Computed values

Task: estimate the r2SCAN result for As2 Ga2 Ge1 [R3m].
Answer: bulk modulus K 71 GPa

Task: estimate the r2SCAN result for Mg1 P1 Te3 [R-3].
Answer: mass per unit volume 4.62 g/cm3, E_compound − E_competing phases 35 meV/atom and cohesive energy of the solid 2.77 eV/atom

Task: estimate the PBEsol result for TlPt3O6 [Cmmm].
Answer: E_f -0.62 eV/atom

Task: estimate the a calculation of effective masses (r2SCAN on HSE06's structure, without spin-orbit coupling) result for O8 Sn1 Ti3 [P-4m2] (remark: or more).
Answer: heaviest principal electron mass 50 mₑ

Q: What does r2SCAN+U give for Co1 Na2 O4 Sr1 [I-42m]?
A: The total magnetic moment per atom is 0.62 μB per atom.

Task: estimate the rev-vdW-DF2 result for Si2 Y1 [P6/mmm].
Answer: total magnetic moment per atom 0.00 μB per atom

Experiment gives Ge2 Mo1 (Pnma) a volume of 15.65 Å³/atom (diffraction).
Q: What does r2SCAN give for Ge2 Mo1 [P6222]?
A: The volume per atom is 15.0 Å3/atom.

Q: What does r2SCAN give for Ag6 Au1 Li1(001) [P4/mmm]?
A: The surface energy per unit area is 0.93 J m⁻².

Q: What does r2SCAN+rVV10 give for Br2 Cl6 Ge1 Na4 Sn1 [Pm]?
A: The mass per unit volume is 3.09 g/cm3, the E_compound − E_competing phases is 40 meV/atom and the cohesive energy of the solid is 3.21 eV/atom.

Q: What does r2SCAN give for Ru1 Sb2 Te1(010) [P21/c]?
A: The surface energy per unit area is 0.80 J m⁻².

Q: What does AMSET without the carriers' screening of phonons (r2SCAN's bands fitted to HSE06's, with spin-orbit coupling) give for rhombohedral Bi2Te3 [R-3m] (temperature: 300, bands: hse06, carriers: electrons, doping: 19)?
A: The ratio of POP to total scattering rate for electrons in the pristine crystal at room temperature is 92 %, the polar optical phonon scattering rate of electrons in the pure crystal at room temperature is 33.6 per ps and the AMSET thermopower at n = 10¹⁹ cm⁻³ and T = 300 K is -177 uV/K.

Q: What does r2SCAN give for WMoAl2B2 [Amm2]?
A: The total magnetic moment per atom is 0.00 μB per atom.

Task: estimate the r2SCAN+U result for Mg1 Ni1 O2 [R-3m] (temperature: 300).
Answer: Γ_4ph/Γ_total of heat-carrying phonons at room temperature (r2SCAN+U, BTE) 6.0 %, r2SCAN+U BTE phonon MFP at 50% thermal conductivity accumulation at room temperature 46.9 nm and r2SCAN+U isotope effect P = κ_pure/κ_nat − 1 on the lattice thermal conductivity at room temperature 6.1 %

Q: What does HSE06 give for In1 O6 Rh1 Te1 [P42nm]?
A: The volume per atom is 11.5 Å3/atom.

Task: estimate the r2SCAN0 result for Cs4 O9 Re2 [P4/n].
Answer: calculated band gap 4.28 eV

Task: estimate the r2SCAN result for the (11-20) surface of ZrNb3O6 [P6322].
Answer: E_vac − E_F 3.63 eV

Q: What does PBEsol give for Hf7TiO16 [F-43m]?
A: The modulus of rigidity is 59 GPa and the elastic modulus is 162 GPa.

Task: estimate the r2SCAN+U result for Mo1 O6 Rh2 [P42/mnm].
Answer: highest magnetic moment on any atom 0.68 μ_B, saturation magnetization 0.00 T and magnitude of the spin polarization at the Fermi level 67 %

Task: estimate the r2SCAN result for Al1 Ga1 Mg1 O4 [P4122].
Answer: bulk modulus K 206 GPa

Q: What does r2SCAN give for Zr3Mo2Ge3 [P63/mcm]?
A: The mass per unit volume is 8.00 g/cm3, the E_compound − E_competing phases is 73 meV/atom, the cohesive energy of the solid is 5.64 eV/atom and the DOS at the Fermi level is 0.45 per eV per atom.

Q: What does r2SCAN give for Ge1 N2 Zr3 [P63/mmc]?
A: The modulus of rigidity is 102 GPa and the elastic modulus is 260 GPa.

In experiments on O5 V2 (Pmmn), the volume is 12.65 Å³/atom (diffraction).
Task: estimate the r2SCAN+D4 result for O5 V2 [Pnma].
Answer: volume per atom 12.5 Å3/atom

Task: estimate the r2SCAN result for scheelite-type RbOsO4.
Answer: bulk modulus K 22 GPa

Task: estimate the r2SCAN result for the (110) surface of AgCd3 [I4/mmm].
Answer: E_vac − E_F 4.17 eV

Q: What does a photodiode's simulation (drift-diffusion, with HSE06's gap and AMSET on r2SCAN's bands) give for HgCd3Ga4As4S4 [Pm] (wavelength: 530, thickness: 600, diameter: 10, bias: 0.5, gap: HSE06, bands: semilocal)?
A: The photodetector bandwidth is 64.70 GHz, the quantum efficiency under 530 nm illumination is 96 %, the bandwidth × quantum efficiency is 62.14 GHz and the saturation photocurrent density is 9477.1 A/cm².

Q: What does r2SCAN give for Cu1 In2 Li1 Te4 [I-4]?
A: The volume per atom is 31.7 Å3/atom.

Task: estimate the HSE06 result for As1 Br1 I6 Mg2 [P-3].
Answer: calculated band gap 3.32 eV

Task: estimate the r2SCAN result for O8 Sn1 Zr3 [I-42m] (remark: without LO-TO splitting).
Answer: maximum zone-center phonon frequency (no LO-TO splitting) 717 1/cm

Q: What does Boltzmann equation in r2SCAN give for O6 Ru1 Y3 [R-3]?
A: The Wigner coherence term as a fraction of the total lattice thermal conductivity at room temperature (r2SCAN, Boltzmann transport) is 6.00 % and the r2SCAN Boltzmann-equation mean phonon linewidth relative to frequency at room temperature is 1.70 %.

Q: What does r2SCANh, of the electrons alone, at long wavelengths give for perovskite CdTiO3 [Pnma]?
A: The optical birefringence is 0.018 and the index of refraction is 2.433.

Q: What does r2SCAN+rVV10 give for As2 Br2 Cd3 Hg1 [Pmma]?
A: The larger of the average electron and hole effective masses is 0.50 mₑ.

Task: estimate the r2SCAN result for the (001) surface of CaRhIr [Imma].
Answer: surface energy per unit area 1.68 J m⁻²